DFT results

We ran PBEsol on scandium pyrogermanate (C2/c) (remark: doubtful) and found that its directionally averaged hole effective mass (harmonic mean) is 2.796 m_0.

We ran LDA on In2Al2PSb3 (P-4m2) (remark: doubtful: it includes the strain energy of another functional's geometry) and found that its E_form is -0.13 eV/atom.

When Mg2CdZnTe4 (Cm) is calculated with HSE06 (remark: doubtful: it includes the strain energy of another functional's geometry), the E_form is -0.80 eV/atom.

We ran HSE06 on Zn4Se2STe (I-42m) and found that its calculated minimum vertical band gap is 2.401 eV.

When lead mercury tin sulfide (Pb3HgSnS5) (R3m) is calculated with HSE06, the volumetric mass density is 7.354 g/cm3, the mean distance to the closest neighbouring atom is 2.894 angstrom, the lattice parameter a is 4.139 angstrom, the unit cell dimension c is 50.27 angstrom and the ⟨dNN⟩ (Hg site, 6-fold coordination) is 2.810 angstrom.

We ran rev-vdW-DF2 on CaSnI4 (C2/m) (remark: without LO-TO splitting) and found that its highest Γ-point phonon frequency is 189 cm^-1.

When C3I3P3 (R-3c) (3 GPa) is calculated with r2SCAN+D3(BJ), the average volume per atom is 23.4 Å^3/atom.

When VMnIrRh (Pmmm) is calculated with PBEsol (remark: doubtful), the MCA energy (positive for easy-axis anisotropy) is -0.229 meV per atom, the Ku is -2.844 MJ/m³, the local orbital moment on the most magnetic species is 0.036 Bohr magnetons, the VRH Poisson's ratio is 0.258, the polycrystalline longitudinal sound velocity is 6.014 km/s and the vt (polycrystal) is 3.434 km/s.

When CoPt2Cu3 intermetallic (Pmmm) ((001) plane strained biaxially by +1.5%, remaining dimensions unchanged) is calculated with WC, the electronic density of states near the Fermi level (within about 0.2 eV) is 0.724 states/eV per atom, the spin polarization ratio near the Fermi energy is -50.04 % and the maximum local spin moment is 1.919 Bohr magnetons.

We ran r2SCAN+D4 on silica (P6322) (uniaxial [0001] strain of -0.8%) and found that its directionally averaged hole effective mass (harmonic mean) is 1.665 m_0, its strain energy per atom is 0.802 meV per atom and its uniaxial stress σ (positive in tension) is -1.866 GPa.

We ran AM05 on iron monoaluminide (R-3m) (remark: not the ground state) and found that its electronic density of states near the Fermi level (within about 0.2 eV) is 0.685 states/eV per atom, its Fermi-surface average of vF is 3.842 10⁵ m/s, its spin polarization ratio near the Fermi energy is -41.81 % and its maximum local spin moment is 1.990 Bohr magnetons. Experiment gives FeAl (Pm-3m) an ordered moment of 0 μB (for Fe).

We ran PBEsol on Mo4Ag intermetallic (I4/m) (remark: without LO-TO splitting) and found that its highest Γ-point phonon frequency is 228 cm^-1.

We ran GLLB-SC on fergusonite YNbO4 (C2/c) and found that its calculated bandgap is 6.32 eV. As measured, it has an optical gap of 4.3 eV (luminescence excitation spectrum).

When Mo3PtS7Te (Pm) is calculated with optPBE-vdW, the calculated bandgap is 0.00 eV.

When InAl2 intermetallic (I4/mmm) is calculated with PBEsol, the frequency of the lowest Γ-point optical mode (negative values denote imaginary frequencies) is 39.63 cm^-1.

We ran PBEsol on Ta5CN4 (R-3m) (at 3 GPa) and found that its electronic density of states near the Fermi level (within about 0.2 eV) is 0.370 states/eV per atom.

We ran rVV10 on TiPt2S3Se3 (P3m1) and found that its electronic density of states near the Fermi level (within about 0.2 eV) is 0.170 states/eV per atom, its shear modulus (VRH average) is 28.64 GPa, its Young's modulus (Voigt–Reuss–Hill average) is 71.24 GPa, its second-order elastic constant C11 is 148.5 GPa, its second-order elastic constant C12 is 44.44 GPa and its second-order elastic constant C13 is 25.84 GPa.

When Ta2RuC (P63/mmc) (at 15 GPa) is calculated with HSE06, the average volume per atom is 13.0 Å^3/atom.

We ran r2SCAN+D3(BJ) on C14H12O8S4 (P-1) ((001) in-plane biaxial strain of -2%) and found that its calculated bandgap is 0.82 eV.

When Hf3V2C4N (R3m) is calculated with HSE06, the electronic density of states near the Fermi level (within about 0.2 eV) is 0.216 states/eV per atom.

We ran r2SCAN+D3(BJ) on fcc argon (Fm-3m) (1.5 GPa) and found that its average volume per atom is 29.9 Å^3/atom.

We ran PET-OMat-S (machine-learned potential) on NbMoRuPt intermetallic (F-43m) (remark: without LO-TO splitting) and found that its highest Γ-point phonon frequency is 165 cm^-1.

We ran r2SCAN on β-bismuth oxide and found that its strong-absorption edge at α = 10 × 10⁴ cm⁻¹ is 3.244 eV, its R(589 nm) is 20.37 %, its optical constant n at 589 nm is 2.645, its extinction coefficient κ (λ = 589 nm) is 0.014, its optical constant n at 193 nm is 2.130 and its extinction coefficient κ (λ = 193 nm) is 1.720. In experiments on Bi2O3 (P21/c), the refractive index is 2.45 (at 589 nm).

When magnesium nickel silicide (Mg2Ni2Si3) (C2/m) (uniaxial [100] strain of -1%) is calculated with LDA, the electronic density of states near the Fermi level (within about 0.2 eV) is 0.294 states/eV per atom.